First-principles data

Within optB88-vdW, AlB2As3 (P-6m2) (at 4 GPa) is found to have a computed bandgap energy of 0.00 eV.

HfZr₅N₆ (P6̄m2) was studied in rSCAN, where its density of states within about 0.4 eV of the Fermi energy equals 0.247 states/eV per atom.

Within MACE-MPA-0 (machine-learned potential), AuAlO2 (P4/mmm) (remark: doubtful: it includes the strain energy of another functional's geometry) is found to have a ΔHf of -1.18 eV/atom.

Within PBE+D3(BJ), CsRbPb₂Cl₆ (P4/mmm) is found to have an average electron effective mass of 0.26 m₀.

Within MACE-MPA-0 (machine-learned potential), MnMoS3 (P21/m) (remark: not the ground state) is found to have a lowest optical-branch frequency at the BZ center (negative for an imaginary mode) of 64.91 cm-1.

TaRuIrCo (Pmmm) (ε_[010] = +3.6%, uniaxial) was studied in PBE, where its longest Co–neighbour distance in the first coordination sphere equals 2.761 Å and its average transverse strain equals -1.058 %.

Within HSEsol, NaCu₂Br₃ (Cmcm) is found to have a computed bandgap energy of 2.92 eV.

RuNiGe2 (P21) was studied in PET-OMat-S (machine-learned potential), where its bulk modulus B0 equals 154 GPa.

Within optB88-vdW, WHfS₃Te (P6̄m2) (remark: doubtful: it includes the strain energy of another functional's geometry) is found to have a ΔHf of -0.94 eV/atom.

L12 Pd₃Fe (Pm3̄m) (+2.4% biaxial (001) strain at constant perpendicular cell length) was studied in PET-OMat-S (machine-learned potential), where its strain energy per atom equals 17.51 meV per atom and its average in-plane stress (tensile positive) equals 7.525 GPa.

Within MACE-MPA-0 (machine-learned potential), LiTiO3 (P4mm) is found to have a lowest optical-branch frequency at the BZ center (negative for an imaginary mode) of 175.3 cm-1.

Measurements on InP (P63mc) find a band gap of 1.42 eV (nanostructure, 300 K, photoluminescence). Within PBE0@PBE, wurtzite indium(III) phosphide (P6₃mc) is found to have a computed smallest valence-to-conduction band gap at the same k-point of 1.765 eV.

W₂S₃Se (P3m1) (ε_[112̄0] = +2%, uniaxial) was studied in GLLB-SC, where its hole effective mass (harmonic mean over directions) equals 0.669 m₀.

Experiment gives GaAs (F-43m) a shear modulus of 48.7 GPa, a Young's modulus of 116 GPa and a Poisson's ratio of 0.24. Experiment gives GaAs (zinc blende, F-43m) a microindentation hardness of 721 kgf/mm² (20 g load, PMT-3 microhardness tester). wurtzite GaAs (P63mc) was studied in LDA, where its isotropic shear modulus μ (Hill approximation) equals 45.23 GPa, its Young's modulus (Voigt–Reuss–Hill average) equals 112.8 GPa, its energy relative to zinc blende equals 11.88 meV per atom, its Hill-averaged Poisson ratio equals 0.247 and its HV (empirical estimate) equals 6.830 GPa.

Within GFN1-xTB (tight binding), SnSi5 (P3m1) (on the lattice of GeSi5) is found to have an elastic tensor component C44 of 25.29 GPa, a Hill-averaged Poisson ratio of 0.355, a vL (polycrystal) of 6.684 km/s, a polycrystalline transverse sound velocity of 3.171 km/s and an elastic-constant Debye temperature TD of 377.2 K.

CoPdNi2 (C2/m) (+1% uniaxial strain along [100]) was studied in PBEsol, where its computed bandgap energy equals 0.00 eV.

Within PBEsol, HfMoO₅ (C2/m) (remark: without LO-TO splitting) is found to have a top zone-centre optical mode of 950 cm-1.

Within revTPSS, YGe₂ (P6/mmm) (remark: doubtful: it includes the strain energy of another functional's geometry) is found to have a ΔHf of -0.64 eV/atom.

A two-dimensional crystal of iron(II) chromate (FeCrO₄) (in-plane uniaxial ε = +3%, ⊥ shortest lattice translation) was studied in PBEsol, where its unit-cell parameter a equals 2.778 Å, its lattice constant b equals 5.073 Å, its avg. NN distance rNN equals 1.877 Å, its out-of-plane distance between the outermost atoms equals 1.886 Å, its shortest Fe nearest-neighbour distance equals 1.870 Å and its longest Fe–neighbour distance in the first coordination sphere equals 1.923 Å.

Within r2SCAN, ZrHfC2 (R-3m) (on the lattice of ZrTaC2) (remark: without LO-TO splitting) is found to have a top zone-centre optical mode of 737 cm-1.

Sr₂PNbTe₆ (P3̄m1) was studied in MACE-MPA-0 (machine-learned potential), where its elastic tensor component C11 equals 59.90 GPa, its elastic tensor component C12 equals 36.69 GPa, its elastic tensor component C13 equals 27.02 GPa, its elastic tensor component C33 equals 44.97 GPa and its elastic tensor component C44 equals -5.54 GPa.

Experiment gives Ta2O5 (Amm2) a band gap of 4.0 eV (powder, diffuse reflectance). Within HSE06, B-tantala is found to have a computed smallest valence-to-conduction band gap at the same k-point of 4.703 eV.

Within PBEsol, antifluorite potassium selenide is found to have an average electron effective mass of 0.32 m₀.

A two-dimensional crystal of stannous sulfate (SnSO₄) (+1% in-plane biaxial strain) was studied in r2SCAN, where its ionization potential (IP) equals 8.23 eV.